First-principles data

PBE predicts that cubic LuHfIr$_2$ (space group Fm-3m) has a ΔE$_f$ of -0.87 eV per atom.
r2SCAN predicts that orthorhombic K$_2$PdP$_2$ (space group Cmcm) has an atomic volume of 26.4 Å3/atom. When K2PdP2 (Cmcm) is measured, the volume is 26.05 Å³/atom (diffraction).
r2SCAN+U predicts that orthorhombic Mg$_2$SiO$_4$ (space group Fddd) has an atomic volume of 10.4 Å3/atom. Experiment gives Mg2SiO4 (Pnma) a volume of 10.37 Å³/atom (diffraction).
HSE06 gives tetragonal CuBe$_2$AlSe$_4$ (space group I-42m) a calculated smallest direct band-gap energy E$_g$,dir of 3.11 eV, a ρ of 4.54 g/cm^3 and a formation energy with respect to competing phases of 30 meV atom⁻¹.
r2SCAN+rVV10 gives monoclinic TlInBrCl (space group P2$_1$/m) a ρ of 5.93 g/cm^3, a formation energy with respect to competing phases of 14 meV atom⁻¹ and an energy of cohesion of 2.92 eV per atom.
PBE gives trigonal Ti$_4$Mo$_2$Al$_3$ (space group P-31m) a net spin moment of 0.00 Bohr magnetons per atom.
r2SCAN predicts that K₅O₃Rb (space group I4̄m2) has a net spin moment of 0.00 Bohr magnetons per atom.
r2SCAN gives tetragonal La$_2$CdO$_2$Se$_2$ (space group P4$_2$/nmc) an atomic volume of 22.3 Å3/atom.
PBE predicts that cubic Y$_3$Se$_4$ (space group I-43d) has an atomic volume of 23.5 Å3/atom.
r2SCAN gives PaSe2Cl (space group P21/m) a ΔE$_f$ of -1.69 eV per atom.
r2SCAN gives triclinic BaBe$_2$(BO$_3$)$_2$ (space group P-1) a ρ of 3.68 g/cm^3, a formation energy with respect to competing phases of 54 meV atom⁻¹ and an energy of cohesion of 6.45 eV per atom.
r2SCAN gives NaRhGe (space group Pnma) an atomic volume of 17.4 Å3/atom.
PBE predicts that trigonal NiB$_2$S$_2$ (space group P-3m1) has a G-modulus of 75 GPa and an E-modulus of 190 GPa.
r2SCAN+rVV10 gives orthorhombic TlS (space group Immm) an atomic volume of 30.3 Å3/atom. Measurements on TlS (I4/mcm) find a volume of 25.76 Å³/atom (diffraction).
r2SCAN+U gives KMnCl3 (space group P4/mbm) a ΔE$_f$ of -1.90 eV per atom. Measurements on KMnCl3 (phase not stated) find a formation enthalpy of -1.938 eV/atom (298 K, solution calorimetry).
r2SCAN+rVV10 predicts that cubic NaLiBa$_2$F$_6$ (space group Fm-3m) has a ρ of 5.21 g/cm^3, a formation energy with respect to competing phases of 36 meV atom⁻¹ and an energy of cohesion of 5.01 eV per atom.